First-principles data

Crystal  Symmetry  Case  Theory  Remark  Result  experiment
tetragonal GdZrP (0 0 1)  I4/mmm  -  r²SCAN  -  barrier to splitting adsorbed H2 in r2SCAN 0.40 eV; barrier to splitting gaseous H2 in r2SCAN 0.30 eV; energy of H2's fragments side by side in r2SCAN -1.03 eV; transition-state energy for splitting H2 in r2SCAN 0.30 eV; adsorption energy of whole H2 in r2SCAN -0.11 eV  -
chalcopyrite silver gallium disulfide  -  -  HSE06+D3  -  volume 21 Å³ per atom  volume = 21.15 Å³/atom (diffraction)
Cs2LiSbCl6  Fm-3m  -  HSE06  -  calculated band gap 3.7 eV  -
orthorhombic phosphoric anhydride  Fdd2  -  r²SCAN  -  formation energy -2.1 eV per atom  formation enthalpy = -3096 kJ/mol for P4O10 (orthorhombic, 298 K)
YAgO2  R-3m  -  r²SCAN  -  formation energy -2.5 eV per atom  -
tetragonal Pr$_2$Co$_2$Si$_2$I  P$\bar{4}$m2  -  r²SCAN  -  elongation of the equilibrium shape 1  -
monoclinic potassium orthomolybdate  C2/m  -  r²SCAN  -  density 3.12 g/cm³; cohesive energy 4.95 eV/atom  density = 3.105 g/cm³ (monoclinic, X-ray powder diffraction)
tetragonal PuIr$_4$B$_4$  P4$_2$/n  -  r²SCAN  -  net magnetic moment 0.0 μB per atom  -
rhombohedral BaSrPt  R3m  -  r²SCAN  -  net magnetic moment 0.0 μB per atom  -
orthorhombic Cs$_2$B$_9$C$_2$N$_7$  Amm2  -  r²SCAN  -  density 2.62 g/cm³; energy above competing phases -1 meV/atom; cohesive energy 6.35 eV/atom  -
HfSnGeO6  P312  -  r²SCAN  -  net magnetic moment 0.0 μB per atom  -
YBiCl6  R-3  -  r2SCAN+rVV10  -  formation energy -1.9 eV per atom  -
framework Hf in ferrierite-type SiO₂ (0 Ge)  -  -  Ours   (PBE-D4)  -  binding of H2O 69.8 kJ/mol; density 1.97 g/cm³; largest sphere that passes 4.2 Å  -
hexagonal lanthanum fluoroselenide  P6$_3$/mmc  -  r²SCAN  -  volume 21 Å³ per atom  -
zinc-blende aluminium arsenide  -  -  HSE06+D3  -  calculated band gap 2.0 eV  band gap = 2.16 eV (298 K)
CaNiGe  Pnma  -  r²SCAN  -  density 5.33 g/cm³; energy above competing phases 47 meV/atom; cohesive energy 4.08 eV/atom; states at Fermi level 0.63 per eV per atom  -
Nd4O4Se3  Amm2  (101) surface, another cut  r²SCAN  may be polar  surface energy 0.8 J/m²  -
tetragonal SmIr$_4$B$_4$  P4$_2$/n  -  r²SCAN  -  density 13.83 g/cm³; energy above competing phases -26 meV/atom; states at Fermi level 0.25 per eV per atom  -
AgInS2  Pna21  -  r²SCAN  -  calculated least direct gap 0.97 eV  band gap = 1.98 eV (300 K, polarized electroreflectance)
MgNi2In2Sn  R3m  -  r²SCAN  -  density 7.07 g/cm³; energy above competing phases 39 meV/atom; cohesive energy 3.38 eV/atom; states at Fermi level 0.46 per eV per atom  -
monoclinic Zn(OH)$_2$·H$_2$O  P2$_1$/m  -  r2SCAN+rVV10  -  density 2.88 g/cm³; energy above competing phases 71 meV/atom; cohesive energy 3.59 eV/atom  -
hexagonal La$_3$Ni$_4$I  P$\bar{6}$m2  -  r2SCAN+rVV10  the magnetic order is undecided  net magnetic moment 0.0 μB per atom  -
tetragonal Y$_7$Sn$_3$C$_2$ (0 0 1)  I4/mmm  -  learned potential, on a structure that it relaxed and DFT didn't  -  adsorption energy of N by a learned potential, on a structure that it relaxed and DFT didn't -0.79 eV  -
TiC on GaN with a 14-plane AlN interlayer (strain −2%, indium in plane no. 2 of the channel)  -  -  GGA-PBEsol  planes in order from the GaN  sheet density 20.0 10¹²/cm²; mean barrier height 2.30 eV; least buckling of a nitride plane 0.59 Å; depth of the electron gas 3.61 Å; subband splitting 1.02 eV  -
tetragonal LaAl$_4$  I4/mmm  hydrogen interstitial (H$_{\mathrm{i}}$)  r²SCAN  -  binding energy of one added H atom -0.40 eV; volume that one added H atom takes up 3.0 Å³; change of the cell's net moment with one H atom added 0.00 μB  -
hexagonal RbAs$_4$O$_6$Br (0001)  P6/mmm  -  band alignment in G0W0 (on r2SCAN's bands)  -  ionisation energy by G0W0 7.80 eV; electron affinity by G0W0 at the most stable face 2.50 eV  -
MoSe2, doped with 10^15.8 cm⁻³ As, grown at 1100 °C with anion share 0.4  -  -  VASP (PBEsol)  an upper limit  log10 of the compensating charge per cm³ 12  -
hexagonal germanium(II) selenide  -  -  r2SCAN+D4  -  exfoliation energy 24.4 meV/Å²  -
CaLaSi  P63/mmc  (11-22) surface  r²SCAN  -  work function 2.6 eV  -
cubic EuPd$_3$  Pm$\bar{3}$m  -  PBEsol with Hubbard-I f levels  -  calculated gap in the Hubbard-I limit, where it is zero or a 4f level sets it 0.0 eV  -
rhombohedral rubidium hexafluorobismuthate  R$\bar{3}$  -  r²SCAN  -  hole self-trapping energy 1.49 eV; depth of the self-trapped hole's level 3.97 eV  -
GaN: GaN with 1 F, 1 N and 1 Si added, and 1 Ga removed, structure afb8c6  -  -  Ours   (PBEsol)  -  energy from the start -0.88 eV  -